Simulation summary

Crystal	Symmetry	Case	experimental value	Theory	Remark	Result
C18H8B2N4O4	#2	at 2 gigapascals	-	HSE06+D3(BJ)	doubtful	hole conductivity effective mass (directional harmonic mean) 0.958 m_0
Sc2InTe	R-3m	-	-	HSE06	without LO-TO splitting	top zone-centre optical mode 241 1/cm
B4 Li4 S1 Se6 Te1	#1	-	-	HSE06	-	computed band gap Eg 2.72 eV
Ca1 Cs2 Mn2 Te4	#12	-	-	PET-OMat-S (machine-learned potential)	-	atomic volume 38.0 A^3/atom
Pb3ZnSSe3	Amm2	at 0.5 GPa	-	PET-OMat-S (machine-learned potential)	-	atomic volume 28.5 A^3/atom
Au2 Co2 O6 Te1	#12	+1.5% biaxial strain parallel to (010)	-	HSE06	-	computed band gap Eg 1.15 eV
IrPd2	I4/mmm	-	-	PET-OMat-S (machine-learned potential)	-	compression modulus 200 GPa
Al1 Mn1 Pt2	#65	+3% biaxial strain parallel to (010)	-	PBEsol	not the ground state	average in-plane normal stress (+ tensile, − compressive) 4.881 GPa
Ge1 S4 Sc6 Sn1	#12	ε_[010] = +1%, uniaxial	-	r²SCAN	-	atomic volume 19.5 A^3/atom
Mg2 Pt4 Si4 Sr1	#121	at 5 gigapascals	-	HSE06	-	electronic density of states near the Fermi level (within about 0.4 eV) 0.224 states/eV per atom
Cr1 Cs1 H6 Mg1 Rb1	#156	↑↓↑↓ spin stacking of (10-10) planes	-	PBEsol	-	atomic volume 16.3 A^3/atom
CoAsO4	P2/m	-	-	r²SCAN	-	hole conductivity effective mass (directional harmonic mean) 3.959 m_0
Hf1 Mo1 N2 Zr1	#8	-	-	SOGGA	-	electronic density of states near the Fermi level (within about 0.2 eV) 0.321 states/eV per atom
Ag1 Co1 In2 Ni2	#38	-	-	r²SCAN	doubtful	electronic density of states near the Fermi level (within about 0.2 eV) 0.759 states/eV per atom; spin polarisation of the electronic states near the Fermi level -46.89 %
Bi1 Br6 Cs1 Sn1	#149	-	-	PBEsol	-	computed band gap Eg 2.41 eV
In2Al4As5Sb	P3m1	-	-	PBEsol	-	hole conductivity effective mass (directional harmonic mean) 0.203 m_0
HfPd4Al3	R-3m	-1% biaxial strain in the (0001) plane	-	r²SCAN	-	atomic volume 15.2 A^3/atom
Ta5Ag3	C2/m	+0.8% biaxial strain in the (010) plane	-	TPSS	-	computed band gap Eg 0.00 eV
C4H10F4GeS2	P21/c	-	-	GW (G₀W₀@r²SCAN)	-	computed band gap Eg 7.82 eV
hcp Co	#194	-	C44 75.5 GPa (single crystal, 300 K), Poisson's ratio 0.32 (single crystal, Voigt-Reuss average of measured single-crystal constants), longitudinal speed of sound 5.88 km/s (293 K), transverse speed of sound 3000 m/s, or 3 km/s, Debye temperature 445 K (low-temperature value)	SevenNet-0 (machine-learned potential)	-	C44 68.47 GPa; VRH Poisson's ratio 0.169; polycrystalline longitudinal elastic wave velocity vl 4.252 km s⁻¹; polycrystalline shear wave velocity 2.682 km s⁻¹; elastic Debye temperature θD 397.9 K
Br1 F2 Na1	#166	-	-	rMS-RPBEl	-	absorption edge at α = 10 μm⁻¹ 5.267 eV; reflectance at 589 nm 5.515 %; refractive index n (λ = 589 nm) 1.614; absorption index k at 589 nm 0.000; refractive index n (λ = 193 nm) 0.859; absorption index k at 193 nm 2.156
Cd1 Cu2 Ge1 S4	#42	-	Cd1 Cu2 Ge1 S4 (Pmn21): volume 19.85 Å³/atom (diffraction)	PET-MAD-S 1.6 (machine-learned potential)	-	atomic volume 19.8 A^3/atom
Ag1 Al1 Cd2 S4	#121	-	-	TASK	-	computed band gap Eg 2.75 eV
Co5 Pt2 Rh1	#156	-	-	MACE-MPA-0 (machine-learned potential)	-	atomic volume 12.9 A^3/atom
NpCo2	Fd-3m	-	ordered moment 0.5 μB (cubic Laves phase (MgCu2 type), for Np, neutron diffraction or Mössbauer)	PBEsol	doubtful: the run may have ended in a false, metastable or unconverged electronic or spin state	electronic density of states near the Fermi level (within about 0.2 eV) 2.342 states/eV per atom; max. atomic spin moment ms 0.000 μ_B
Cr1 Ir1 Ti1 Zn1	#216	under uniaxial strain of -3% in the [001] direction, other dimensions fixed	-	optB88-vdW	-	electronic density of states near the Fermi level (within about 0.2 eV) 0.266 states/eV per atom; Fermi velocity averaged over the Fermi surface 2.279 10⁵ m/s; spin polarisation of the electronic states near the Fermi level -67.73 %; max. atomic spin moment ms 2.717 μ_B
tetragonal CaTiO3 perovskite	-	ε_[110] = -0.75%, uniaxial	-	rigid-ion Morse (force field)	-	energy difference ΔE with respect to the unstrained lattice 0.436 meV/atom; uniaxial stress σ (positive in tension) -1.657 GPa
Hf4ZrCo5	P4/mmm	-	-	MS-B86bl	doubtful	electronic density of states near the Fermi level (within about 0.2 eV) 0.522 states/eV per atom; spin polarisation of the electronic states near the Fermi level 61.33 %
C1 Ge1 Si8	#160	-	-	PET-MAD-S 1.6 (machine-learned potential)	without LO-TO splitting	top zone-centre optical mode 754 1/cm
Cl6 K2 Na1 Y1	#148	+3% biaxial strain parallel to (0001)	-	r²SCAN	-	computed smallest valence-to-conduction band gap at the same k-point 5.708 eV
Ga1 N1 Nb3	#63	+0.8% biaxial strain parallel to (001)	-	PBEsol	-	atomic volume 14.4 A^3/atom
O7 Sr2 Ta2	#36	+3% biaxial strain parallel to (001)	-	TASK	doubtful	hole conductivity effective mass (directional harmonic mean) 1.865 m_0